At the MACE-MPA-0 (machine-learned potential) level, rhombohedral Sb (at a pressure of 4 GPa) shows a volume of 28.8 Å^3/atom. When Sb (R-3m) at ambient pressure is measured, the volume is 29.96 Å³/atom (4 K, diffraction).
According to GGA-PBEsol, Hf2TiO6 in Immm, No. 71 (at a pressure of 4 GPa) has a volume of 10.0 Å^3/atom.
At the GGA-PBEsol level, PbCdTe2 in P3m1, No. 156 shows a volume of 40.1 Å^3/atom.
At the CHGNet 0.3.0 (machine-learned potential) level, InP in Pa-3, No. 205 (using the InAs cell parameters) (remark: without LO-TO splitting) shows a highest optical phonon frequency at Γ of 252 cm-1. In experiments on unstrained InP (zincblende, F-43m), the highest zone-centre phonon is 308.2 cm⁻¹ (4.2 K, quoted from earlier work).
According to GFN1-xTB (tight binding), ordered Ge0.2Si0.8C in R3m, No. 160 has a lowest optical-branch frequency at the BZ center (negative for an imaginary mode) of 117.5 cm-1.
At the SevenNet-0 (machine-learned potential) level, Hf8C3N3 in Cm, No. 8 (ordering with Cm symmetry, 67% of pairs unlike) shows a Θ_D (elastic) of 360.9 K.
According to GGA-PBEsol, ordered In0.5Ga0.5P in Pmn21, No. 31 (+1.5% shear deformation between [001] and [100]) has a mean nearest-neighbor separation of 2.397 Å, a shortest Ga–neighbor distance in the first coordination shell of 2.345 Å and a maximum first-shell bond length around gallium of 2.403 Å.
At the GGA-PBEsol level, Mg2ZnCu3 in R-3m, No. 166 shows a near-Fermi-level density of states (DOS, window half-width ≈ 0.2 eV) of 0.374 states/eV per atom.
At the LDA level, ordered Ga0.5Al0.5N in P3m1, No. 156 shows a lowest optical-branch frequency at the BZ center (negative for an imaginary mode) of 184.0 cm-1, a ⟨ε_∞⟩ of 5.005, a static refractive index n(0) averaged over directions of 2.237 and a double refraction (n_e − n_o) of 0.036. Experimentally, Ga0.5Al0.5N (alloy, P63mc) has an electronic permittivity of 4.4 (film, in the basal plane, infrared ellipsometry).
According to GGA-PBEsol, Au2GeS3 in Fdd2, No. 43 has a volume of 21.5 Å^3/atom.
According to LDA, Sn4S2TeSe in Pm, No. 6 has a directional harmonic mean hole mass ⟨1/m_h*⟩⁻¹ of 0.705 m0.
According to rSCAN, LaYAl2O6 in I-42m, No. 121 has an effective mass of electrons of 0.63 m0.
At the GGA-PBE level, cubic LaAlO3 in Pm-3m, No. 221 (under uniaxial strain of -1.5% in the [110] direction) shows a volumetric mass density of 6.473 g cm⁻³, a mean nearest-neighbor separation of 2.049 Å, a shortest La–neighbor distance in the first coordination shell of 2.654 Å, a maximum first-shell bond length around lanthanum of 2.698 Å and a mean ε_trans of 0.336 %. Experiment gives unstrained LaAlO3 (rhombohedral perovskite, R-3c) a density of 6.51 g/cm³.
At the HSE06+D3(BJ)-ATM level, BiNbC2 in P63mc shows a calculated minimum direct band gap of 1.448 eV.
According to LDA, WNiSi4 in C2/m, No. 12 has a formation enthalpy of -0.25 eV/atom.
According to PET-OMat-S+D3(BJ) (machine-learned potential), ordered Sn0.5Si0.5C in P63mc, No. 186 has a c44 of 104.9 GPa.
At the GGA-PBE level, ordered Ge0.75Si0.25O2 in C2, No. 5 ((010) biaxial strain, ε = +0.8%) shows a unit-cell edge length a of 7.263 Å, a cell parameter along the b axis of 7.170 Å, a lattice constant c of 7.261 Å, a volumetric mass density of 3.285 g cm⁻³, a mean nearest-neighbor separation of 1.709 Å and a shortest Si–neighbor distance in the first coordination shell of 1.635 Å.
At the AM05 level, Hf4S5Te3 in Cm shows a calculated bandgap of 0.00 eV.
At the MACE-MPA-0 (machine-learned potential) level, Al2NP in P3m1, No. 156 shows a volume of 15.2 Å^3/atom.
At the GGA-PBE level, LiCu2 in P-3m1, No. 164 shows a volumetric mass density of 5.905 g cm⁻³, a mean nearest-neighbor separation of 2.595 Å, a unit-cell edge length a of 2.599 Å, a lattice constant c of 6.442 Å and an average of the 12 shortest interatomic distances from the Cu site of 2.606 Å.
At the CHGNet 0.3.0 (machine-learned potential) level, MnS in R-3m, No. 166 ((10-10) biaxial strain, ε = -1.5%) shows a volume of 16.6 Å^3/atom. As measured, unstrained MnS (F-43m) has a volume of 21.95 Å³/atom (diffraction).
According to optB88-vdW, gamma′-NiFe3N has a near-Fermi-level density of states (DOS, window half-width ≈ 0.2 eV) of 1.055 states/eV per atom, a spin polarization ratio near the Fermi energy of -49.94 % and a maximum local spin moment of 2.327 μB.
According to HSE, 4H-SiC in P63mc, No. 186 (initialized in the P63mc phase) has a calculated bandgap of 3.17 eV. In experiments on it, the band gap is 3.25 eV (4H, 300 K).
At the GGA-PBE level, ZnSiP2 in Pmm2, No. 25 shows a volume of 19.3 Å^3/atom.